DFT results

ordered Hf0.5Zr1.5Pt2GaBi (#5) / DD-RSH-CAM / calculated band gap: 1.05 eV
Ba2CoN2, (001) film, about 13 Å thick (on the ordered crystal's own axes), with C for the outermost N / HSE06 / calculated band gap: 1.17 eV
Ti3AlO(110) surface (#63), 11.6 Å slab / PBEsol / calculated band gap: 0.00 eV
Al2GaB3N6(10-10) surface (#157), 12.8 Å slab / r2SCAN / calculated band gap: 2.96 eV
Ag3Te(0001) surface (#194), 7.1 Å slab / HSE06 / calculated band gap: 0.00 eV
Na2CdTiO4(100) surface (#82), 5.1 Å slab / HSE06 / calculated band gap: 3.68 eV
α-NdB3O6 / HSE12 / calculated band gap: 6.80 eV
Sr2In2Al (#12) / HSE06 / calculated band gap: 0.00 eV
VWFe2, (110) film, about 8 Å thick / HSE06 / calculated band gap: 0.00 eV
HfTi2Ge2 (P4/mbm), (100) surface, 10.4 Å film / optPBE-vdW / calculated band gap: 0.00 eV
Zr2Ni3Sn2(11-20) surface (#160), 4.3 Å slab / HSE06 / calculated band gap: 0.00 eV
La2PdGa10(101) surface (#139), 4.3 Å slab / HSE06 / calculated band gap: 0.00 eV
Ca2LaGa6 (P6/mmm), (10-10) surface, 6.4 Å film / HSEsol / calculated band gap: 0.00 eV
CsInBr2 (#15) / evGW0@r²SCAN / calculated band gap: 4.24 eV
RePtFe2 (#12) / HSE06 (remark: not the ground state) / calculated band gap: 0.00 eV
BaMn2Bi2 (I4/mmm), (100) surface, 4.5 Å film / r2SCAN (remark: not the ground state) / calculated band gap: 0.00 eV
CmO2(311) surface (#225), 9.7 Å slab / r2SCAN (remark: doubtful) / calculated band gap: 0.00 eV
wurtzite CdO (P63mc) / optB88-vdW / calculated band gap: 0.00 eV [measured: CdO (Fm-3m): optical gap 2.1 eV (mostly optical gaps, may exceed electronic gap)]
PtCuAl(110) surface (#216), 6.1 Å slab / optB88-vdW / calculated band gap: 0.00 eV
YAP (YAlO3), (001) surface plane, 5.2 Å slab / HSE12 / calculated band gap: 5.33 eV
IrPd3As8(0001) surface (#148), 10.4 Å slab / HSE06 / calculated band gap: 0.00 eV
KNa2VO4(100) surface (#121), 11.5 Å slab / HSE06 / calculated band gap: 5.09 eV
In8Al(100) surface (#139), 20.3 Å slab / HSE06 / calculated band gap: 0.00 eV
Hf3ZrO8 (P-42m) / PBEsol / calculated band gap: 3.91 eV
Mg2Rh3In (Cmmm) / PBEsol / calculated band gap: 0.00 eV
CoCrP2(001) surface (#11), 17.3 Å slab / N12 / calculated band gap: 0.00 eV
AlInGa4Te3S3 (#8) / HSE06+D3 / calculated band gap: 1.98 eV
orthorhombic perovskite CaRuO3 / HSEsol / calculated band gap: 0.00 eV [measured: band gap 0 eV (a metal, no gap)]
RhNi2Te6 (P-31m), (10-10) surface, 17.5 Å film / HSE06 / calculated band gap: 0.00 eV
SrPdP(001) surface (#198), 9.5 Å slab / HSE06 / calculated band gap: 0.00 eV
AuSnAs, slab model of the (11-20) surface, ca. 8 Å thick, in the ordered crystal's own setting, outermost Au sites occupied by Ag / HSE06 / calculated band gap: 0.00 eV
ZrTa5Ru6 (P2/m), (001) surface, 6.8 Å film / HSE06 / calculated band gap: 0.00 eV